First-principles data

Q: What does MS2 give for spinel ZnGa2O4 (Fd-3m)?
A: The elastic constant C33 is 256 GPa, the elastic constant C44 is 111 GPa and the elastic constant C66 is 111 GPa.

Q: What does r2SCAN+D3 give for zinc blende CdTe?
A: The elastic constant C33 is 53.0 GPa, the elastic constant C44 is 19.8 GPa and the elastic constant C66 is 19.8 GPa.
In the lab, CdTe (F-43m) shows a C44 of 19.6 GPa (zinc blende).

Q: What does PBE0 give for wulfenite (PbMoO4)?
A: The elastic constant C33 is 94.0 GPa, the elastic constant C44 is 25.1 GPa and the elastic constant C66 is 34.2 GPa.
Experimentally, it has a C33 of 95.2 GPa (experiment of Gabrielyan 1975), a C44 of 26.4 GPa (single crystal, 293 K) and a C66 of 34.8 GPa (single crystal).

Q: What does PBE+D3 give for zircon-type ZrSiO4?
A: The elastic constant C33 is 449 GPa, the elastic constant C44 is 103 GPa and the elastic constant C66 is 46.2 GPa.
In the lab, it shows a C33 of 490 GPa (zircon), a C44 of 113.1 GPa (single crystal, 295 K, adiabatic) and a C66 of 48.5 GPa (zircon).

Task: estimate the rVV10 result for α-As2Te3 (C2/m, No. 12).
Answer: elastic constant C33 42.7 GPa, elastic constant C44 33.1 GPa and elastic constant C66 10.8 GPa

Q: What does BLYP give for W (Im-3m)?
A: The elastic constant C33 is 469 GPa, the elastic constant C44 is 119 GPa and the elastic constant C66 is 119 GPa.
Experiment gives it a C44 of 151 GPa (bcc, single crystal, 298 K).

Q: What does optB88-vdW give for wolframite-type MgWO4?
A: The elastic constant C33 is 280 GPa, the elastic constant C44 is 75.0 GPa and the elastic constant C66 is 44.1 GPa.

Task: estimate the BLYP result for L12 NbRh3.
Answer: elastic constant C33 346 GPa, elastic constant C44 147 GPa and elastic constant C66 147 GPa

Q: What does rVV10 give for B1 KF?
A: The elastic constant C33 is 82.1 GPa, the elastic constant C44 is 12.6 GPa and the elastic constant C66 is 12.6 GPa.
When KF (Fm-3m) is measured, the C44 is 12.8 GPa (rock salt, single crystal).

Q: What does GGA-PBE give for Ti2AlN MAX phase?
A: The elastic constant C33 is 286 GPa, the elastic constant C44 is 126 GPa and the elastic constant C66 is 121 GPa.

Q: What does HSEsol give for cubic KTaO3?
A: The elastic constant C33 is 494 GPa, the elastic constant C44 is 110 GPa and the elastic constant C66 is 110 GPa.
Experiment gives KTaO3 (Pm-3m) a C44 of 107.1 GPa.

Q: What does vdW-DF-cx give for Mn2SiO4 (Pnma)?
A: The elastic constant C33 is 237 GPa, the elastic constant C44 is 41.3 GPa and the elastic constant C66 is 32.9 GPa.

Q: What does r2SCAN+U give for corundum-type Cr2O3?
A: The elastic constant C33 is 355 GPa, the elastic constant C44 is 156 GPa and the elastic constant C66 is 109 GPa.
Experimentally, it has a C33 of 362 GPa (eskolaite, 298 K) and a C44 of 159 GPa (single crystal).

Q: What does r2SCAN+rVV10 give for rock salt NaF (Fm-3m, No. 225)?
A: The elastic constant C33 is 127 GPa, the elastic constant C44 is 28.8 GPa and the elastic constant C66 is 28.8 GPa.
In experiments on it, the C44 is 28.8 GPa (rocksalt, low-temperature limit).

Q: What does PBE+D3 give for CoCO3 (R-3c) (remark: D3 may have made this false)?
A: The elastic constant C33 is 151 GPa, the elastic constant C44 is 48.7 GPa and the elastic constant C66 is 63.6 GPa.

Q: What does r2SCAN+rVV10 give for delta-NbN?
A: The elastic constant C33 is 722 GPa, the elastic constant C44 is 74.1 GPa and the elastic constant C66 is 74.1 GPa.
Experiment gives it a C44 of 117 GPa (295 K, neutron scattering).

Task: estimate the r2SCANh result for Cs2CuCl4 (Pnma, No. 62).
Answer: elastic constant C33 24.1 GPa, elastic constant C44 1.5 GPa and elastic constant C66 4.2 GPa

Task: estimate the optB86b-vdW result for scheelite-type HfGeO4.
Answer: elastic constant C33 336 GPa, elastic constant C44 79.9 GPa and elastic constant C66 101 GPa

Task: estimate the r2SCAN+rVV10 result for half-Heusler HfNiSn.
Answer: elastic constant C33 273 GPa, elastic constant C44 82.9 GPa and elastic constant C66 82.9 GPa

Task: estimate the HSEsol result for 2H-ZnS.
Answer: elastic constant C33 154 GPa, elastic constant C44 29.7 GPa and elastic constant C66 34.3 GPa
Experiment gives it a C33 of 138 GPa (single crystal, ultrasonic), a C44 of 29 GPa (single crystal, ultrasonic) and a C66 of 32.4 GPa.

Q: What does r²SCAN give for MnP-type NiSi (Pnma)?
A: The elastic constant C33 is 258 GPa, the elastic constant C44 is 121 GPa and the elastic constant C66 is 142 GPa.

Q: What does rev-vdW-DF2 give for Be2C (Fm-3m)?
A: The elastic constant C33 is 577 GPa, the elastic constant C44 is 208 GPa and the elastic constant C66 is 208 GPa.

Task: estimate the LDA result for cubic BaSnO3.
Answer: elastic constant C33 312 GPa, elastic constant C44 100 GPa and elastic constant C66 100 GPa

Task: estimate the MS2 result for Lu2O3 (Ia-3, No. 206).
Answer: elastic constant C33 243 GPa, elastic constant C44 81.4 GPa and elastic constant C66 81.4 GPa